At the HSE level, rhombohedral W3VCrN5 [R3m] (at 3 GPa) (remark: not the ground state) shows a computed electronic band gap of 0.00 eV.

At the EAM (force field) level, tetragonal Mg2Cu [P4/mmm] shows an energy per atom referenced to the P-3m1 structure of 299.3 meV per atom.

At the SevenNet-l3i5+D3(BJ) (machine-learned potential) level, TiSn3S8 [P3m1] (remark: without LO-TO splitting) shows a highest-frequency Γ mode without LO–TO splitting of 352 cm⁻¹.

At the SCAN+rVV10 level, cubic CaF2 [Fm-3m] (-3% equibiaxial strain in (110)) shows an atomic volume of 12.9 A^3/atom. Experimentally, unstrained CaF2 (Fm-3m) has a volume of 13.50 Å³/atom (100 K, diffraction).

According to r²SCAN, Ir2Co3PtAl2 [Pmmm] (+1% biaxial strain in the (001) plane, other dimensions held) has a D(E) averaged from about 0.2 eV below to about 0.2 eV above EF of 0.463 states/eV per atom, a spin polarization near EF of -41.53 %, a max. atomic spin moment ms of 1.989 μ_B, a strain energy of 3.685 meV per atom and an avg. in-plane stress (+ = tension) of 4.459 GPa.

At the revTPSS level, cubic Fe12Co3Ni [Pm-3m] shows a net magnetization of 2.31 μB per atom.

At the HSE level, stannite Cu2ZnSiS4 [I-42m] (-0.8% biaxial strain in the (110) plane) shows a computed Eg (direct) of 2.535 eV, a strain energy of 1.053 meV per atom and an avg. in-plane stress (+ = tension) of -0.697 GPa. Measurements on unstrained Cu2ZnSiS4 (wurtz-stannite, Pmn21) find a smallest direct gap of 3.48 eV (single crystal, E parallel to c, extrapolated to 0 K, piezoreflectance).

At the PET-OMat-S (machine-learned potential) level, cubic Co4CuSe8 [F-43m] (-1% equibiaxial strain in (111)) shows a strain energy of 0.805 meV per atom and an avg. in-plane stress (+ = tension) of -0.710 GPa.

At the GGA-PBEsol level, monoclinic LuScTa2O8 [P2] (ε_biax = +1.5% in the (100) plane, all other strains zero) shows a reciprocal of the direction-averaged inverse hole effective mass of 2.112 m0, a strain energy of 5.103 meV per atom and an avg. in-plane stress (+ = tension) of 4.960 GPa.

At the SevenNet-0+D3(BJ) (machine-learned potential) level, In2BiAs [P-4m2] shows a bulk modulus B of 42 GPa.

According to DFT-LDA, monoclinic LiIn2GaI4 [P2/m] has a computed Eg (direct) of 0.913 eV.

At the RPA@PBEsol level, cubic CoRhAl [F-43m] (remark: doubtful: it includes the strain energy of another functional's geometry) shows an enthalpy of formation of -0.08 eV/atom.

According to SevenNet-l3i5 (machine-learned potential), hexagonal Li2NbVS4 [P-6m2] has an enthalpy of formation of -1.20 eV/atom.

According to vdW-DF-cx, tetragonal Au5Zn4Ge [P4/mmm] has a D(E) averaged from about 0.2 eV below to about 0.2 eV above EF of 0.223 states/eV per atom.

According to GGA-PBEsol, orthorhombic Hf5Pb [Cmmm] has an atomic volume of 21.7 A^3/atom.

At the DFT-LDA level, tetragonal MgZnS2 [P-4m2] (+1.5% equibiaxial strain in (001)) shows a strain energy of 1.977 meV per atom and an avg. in-plane stress (+ = tension) of 1.065 GPa.

At the r²SCAN level, HfPdSb [P-62m] (+1% biaxial strain in the (0001) plane, other dimensions held) shows a computed electronic band gap of 0.00 eV.

At the r²SCAN level, cubic Pd7Pb [Fm-3m] (at 4 GPa) shows a D(E) averaged from about 0.2 eV below to about 0.2 eV above EF of 1.147 states/eV per atom.

According to WC, rhombohedral Rb4BeAsP [R3m] has a reciprocal of the direction-averaged inverse hole effective mass of 1.686 m0.

According to DFT-LDA, Pb2HgS2Br2 [C2/m] (on the lattice of Pb2HgS2I2) has a computed electronic band gap of 2.06 eV.

At the HSE06+D3(BJ) level, triclinic C18H4Cl4As4S4 [P-1] (at 1 GPa) shows a computed electronic band gap of 1.53 eV.

At the PBEsol+DMFT level, hexagonal NbFeAs [P-62m] (remark: not the ground state) shows a highest long-lived on-site d-electron moment in the paramagnetic (PM) phase of 0.613 μ_B, a largest instantaneous d-electron local moment of 1.845 μ_B and a quasiparticle mass enhancement factor m*/mb of 1.723.

At the r²SCAN level, Ga3AlP2As2 [Fmm2] shows a computed Eg (direct) of 1.738 eV.

According to HSE, monoclinic Y4Te3S4 [C2/m] has a computed Eg (direct) of 2.188 eV.

According to LDA (VWN), orthorhombic Cu4AgGa [Cmmm] has a D(E) averaged from about 0.2 eV below to about 0.2 eV above EF of 0.299 states/eV per atom.

According to HSE, orthorhombic Y6Rh2Al5InGe4 [Amm2] has a D(E) averaged from about 0.4 eV below to about 0.4 eV above EF of 0.230 states/eV per atom.

According to HSE06+D3(BJ), triclinic C10Br22 [P-1] (-0.8% equibiaxial strain in (100)) has a computed electronic band gap of 0.00 eV.

At the PET-OMat-S (machine-learned potential) level, tetragonal Fe2WCSn [P4/mmm] (-1% equibiaxial strain in (001)) shows a strain energy of 2.945 meV per atom and an avg. in-plane stress (+ = tension) of -3.564 GPa.

At the rev-vdW-DF2 level, Ge2TiSe2Te2 [C2/m] (remark: doubtful: the cell's symmetry or starting geometry may have kept it from a lower structure) shows a ⟨dNN⟩ (Ti site, 6-fold coordination) of 2.698 Å.

According to OFR2, LuScNb2Si2 [Ima2] has a D(E) averaged from about 0.4 eV below to about 0.4 eV above EF of 0.714 states/eV per atom.

At the HSE06+D3 level, SeOCl2 [Pca21] shows a computed electronic band gap of 4.67 eV.

At the GGA-PBEsol level, tetragonal AuGa2PSe2 [I-4m2] (using the AgGa2PSe2 cell parameters) shows an optical reflectivity at a wavelength of 589 nm of 33.02 %, a refractive index at 589 nm of 3.494, an imaginary refractive index (589 nm) of 0.820, a refractive index at 193 nm of 1.830 and an imaginary refractive index (193 nm) of 2.613.